Simulation summary

r2SCAN0 run on chalcopyrite-type zinc tin phosphide finished: bulk modulus = 78 GPa; vs experiment: bulk modulus = 69.4 GPa (chalcopyrite, 298 K)
OFR2 run on sylvanite (AgAuTe4) finished: bulk modulus = 35 GPa; vs experiment: bulk modulus = 41.1 GPa (low-pressure monoclinic P2/c, single crystal, 300 K, high-pressure XRD)
BLYP run on CaSnSiO5 (C2/c, #15) finished: bulk modulus = 102 GPa
LAK run on monoclinic zirconia finished: bulk modulus = 200 GPa; vs experiment: bulk modulus = 210 GPa (ZrO2 type, 7-coordinated)
PBE+D3 run on hexagonal close-packed technetium finished: bulk modulus = 319 GPa; vs experiment: bulk modulus = 281 GPa
r2SCAN+D3 run on wurtzite indium nitride (P6_3mc, #186) finished: bulk modulus = 143 GPa; vs experiment: bulk modulus = 139 GPa (wurtzite, from measured elastic constants)
HSE06 hybrid DFT run on Ni3Sn4 (C2/m) finished: bulk modulus = 115 GPa
revTPSS run on orthorhombic CsPbBr3 (Pnma) finished: bulk modulus = 17 GPa; vs experiment: bulk modulus = 17.5 GPa (orthorhombic perovskite, 300 K, high-pressure synchrotron powder XRD)
PBEsol, Reuss's bound at 300 K, on the crystal relaxed again in that run on K2Mg(CO3)2 (R-3m) finished: bulk modulus = 40 GPa; vs experiment: bulk modulus = 57 GPa (single crystal, synchrotron single-crystal XRD in a diamond-anvil cell)
r2SCAN+U run on rutile NiF2 (P42/mnm) finished: bulk modulus = 125 GPa; vs experiment: bulk modulus = 119.75 GPa (298 K, isothermal)
HSEsol run on cubic Laves phase lanthanum dialuminide (Fd-3m, #227) finished: bulk modulus = 74 GPa; vs experiment: bulk modulus = 69 GPa
PBE0, Reuss's bound, as under hydrostatic pressure run on AlB2-type chromium diboride finished: bulk modulus = 236 GPa; vs experiment: bulk modulus = 230 GPa (powder, high-pressure X-ray diffraction)
PBE0 run on kosmochlor (NaCrSi2O6) finished: bulk modulus = 133 GPa; vs experiment: bulk modulus = 134 GPa (with a fitted pressure derivative of 2.0, by high-pressure x-ray diffraction, on a single crystal)
r2SCAN, Reuss's bound at 300 K run on spinel cadmium chromium selenide (Fd-3m, #227) finished: bulk modulus = 71 GPa; vs experiment: bulk modulus = 81 GPa (powder, 300 K, synchrotron XRD in helium)
PBEsol, Reuss's bound at 300 K, on the crystal relaxed again in that run on Th3P4-type hafnium(IV) nitride finished: bulk modulus = 236 GPa; vs experiment: bulk modulus = 227 GPa (cubic (c-Hf3N4))
MS2 run on spinel zinc chromite finished: bulk modulus = 201 GPa; vs experiment: bulk modulus = 183.1 GPa (spinel)
HSE06 hybrid DFT run on Pb4FeSb6S14 (P2_1/c, #14) finished: bulk modulus = 23 GPa
r2SCAN meta-GGA run on Ti3GeC2 MAX phase finished: bulk modulus = 188 GPa; vs experiment: bulk modulus = 197 GPa (powder, diamond-anvil X-ray diffraction)
vdW-DF-cx run on Bi4Ge3O12 (bismuth germanate) (I-43d, #220) finished: bulk modulus = 58 GPa
OFR2 run on γ-CuI (F-43m) finished: bulk modulus = 48 GPa; vs experiment: bulk modulus = 36.6 GPa (powder, high-pressure neutron diffraction)
DFT (PBEsol) run on fcc silver finished: bulk modulus = 119 GPa; vs experiment: bulk modulus = 101.2 GPa (single crystal, from literature single-crystal elastic constants)
vdW-DF-cx run on rocksalt lanthanum monosulfide finished: bulk modulus = 89 GPa; vs experiment: bulk modulus = 89 GPa
optB88-vdW, Reuss's bound, as under hydrostatic pressure run on BaMnF4 (Cmc21) finished: bulk modulus = 50 GPa
DFT-LDA run on AlB2-type hafnium diboride (P6/mmm, #191) finished: bulk modulus = 275 GPa; vs experiment: bulk modulus = 210 GPa (298 K, derived from measured Young's and shear moduli; common value for TiB2, ZrB2 and HfB2)